{"formula": "tungstenite (WS2)", "sg": "P63/mmc, #194", "xc": "PET-MAD-S 1.6+D3(BJ) (machine-learned potential)", "cell volume per atom [Å^3/atom]": 18.0, "experiment": "volume = 17.68 Å³/atom (diffraction)"}
{"formula": "V3SnN", "sg": "Pm-3m, #221", "xc": "vdW-DF3-opt2", "DOS near EF (about ±0.2 eV) [states/eV per atom]": 1.106}